First-principles data

r2SCAN meta-GGA gives Ta₂MoHg (Fm-3m, #225) (at 12 GPa) a volume of 16.9 Å³ per atom. HSE06@PBE gives CsBe₂BO₃F₂ (R32, #155) a theoretical smallest direct gap of 7.935 eV. Measurements on it find an optical gap of 8.23 eV (UV absorption edge). r2SCAN meta-GGA predicts that ordered Cd₀.₅Zn₀.₅Se (P-4m2, #115) (+2% (001) biaxial strain) has a strain normal to the (001) plane of -2.633 %. GGA-PBE gives RhCo (Pm-3m, #221) a density of states within about 0.2 eV of the Fermi level of 1.422 states/eV per atom, a mean Fermi velocity of 3.128 10⁵ m/s, a spin polarisation near the Fermi level of -76.71 % and a largest spin moment on one atom of 2.152 μB. DFT-LDA predicts that TlI-type TlCl (Cmcm) has a volume of 27.5 Å³ per atom. Measurements on TlCl (Pm-3m) find a volume of 29.68 Å³/atom (diffraction). PET-OMAD-S (machine-learned potential) predicts that Ti₄V₃N₇ (C2/m, #12) (-1% strain applied along the [100] axis) has an energy relative to the unstrained cell of 0.840 meV/atom and a uniaxial stress, positive in tension of -2.991 GPa. rev-vdW-DF2 gives BAs (boron monoarsenide) (P6₃/mmc, #194) (+3% (0001) biaxial strain) an energy relative to the unstrained cell of 40.63 meV/atom and a mean in-plane stress, positive in tension of 11.08 GPa. MACE-MPA-0 (machine-learned potential) gives ZrWTe₈ (P422, #89) a shear modulus (Hill average) of 25.77 GPa, a Young's modulus (Hill average) of 62.97 GPa, an elastic constant C11 of 77.84 GPa, an elastic constant C12 of 22.92 GPa, an elastic constant C13 of 9.96 GPa and an elastic constant C33 of 98.62 GPa. rev-vdW-DF2 predicts that GaBNAs (P3m1) has a volume of 14.2 Å³ per atom. BLYP gives YGaS₃ (R3c, #161) (at 0.5 GPa) a theoretical smallest direct gap of 2.402 eV. PBE+U gives Mn₂CrAs₂O₉ (Iba2, #45) a lattice constant a of 9.265 Å, a lattice constant b of 9.274 Å and a lattice constant c of 10.23 Å. GGA-PBE predicts that ordered Ge₁.₅Si₁.₅N₄ (Pm, #6) ((100) in-plane biaxial strain of +3%, no out-of-plane cell relaxation) has a mean in-plane stress, positive in tension of 12.82 GPa. PET-OMAD-S (machine-learned potential) predicts that a two-dimensional crystal of MoReS₄ (in-plane ε_xx = ε_yy = -1.6%) has an energy relative to the unstrained cell of 5.818 meV/atom and a mean in-plane stress, positive in tension of -2.142 N/m. GFN1-xTB (tight binding) predicts that Sn2SiGe3 (P3m1) has an elastic constant C44 of 19.13 GPa, a Poisson's ratio (Hill average) of 0.372, a Vickers hardness (empirical estimate) of 2.716 GPa, a longitudinal speed of sound in a polycrystal of 4.182 km/s, a transverse speed of sound in a polycrystal of 1.888 km/s and an elastic Debye temperature of 212.6 K. MACE-MPA-0 (machine-learned potential) predicts that HfVO₄ (Pmc2₁, #26) (-0.5% strain applied along the [001] axis) has an energy relative to the unstrained cell of 0.083 meV/atom and a uniaxial stress, positive in tension of -0.282 GPa. WC gives Pt4GeSi3 (Pm) a formation energy of -0.63 eV per atom. GFN1-xTB (tight binding) predicts that MoZrSe₄ (P-6m2, #187) (-2% (0001) biaxial strain) (remark: doubtful: it relaxed to a cell whose proportions differ from the given one's by over 8%) has a volume of 21.3 Å³ per atom. GGA-PBEsol predicts that DyYN₂ (P4/mmm, #123) has a formation energy of -1.82 eV per atom. r2SCAN meta-GGA predicts that SiGe (P63/mmc) (remark: doubtful: it includes the strain energy of another functional's geometry) has a formation energy of 0.47 eV per atom. rev-vdW-DF2 gives ScTaN₂F₂ (P-4m2, #115) an electron effective mass of 1.04 electron masses. SevenNet-l3i5 (machine-learned potential) predicts that YCuOS (P-6m2, #187) (remark: without LO-TO splitting) has a highest zone-center phonon of 373 cm⁻¹. GGA-PBE predicts that SnGe₂S₃ (Immm, #71) has a lowest optical phonon at the zone centre (negative if imaginary) of -121.6 cm⁻¹. GGA-PBEsol gives AuAg₃ (Pmmn, #59) (-1.2% strain applied along the [010] axis) a longest distance from Ag to its first shell of neighbours of 2.893 Å and a mean transverse strain of 0.437 %. SevenNet-l3i5 (machine-learned potential) gives MnPdPt3Ni3 (P4mm) (remark: without LO-TO splitting) a highest zone-center phonon of 270 cm⁻¹.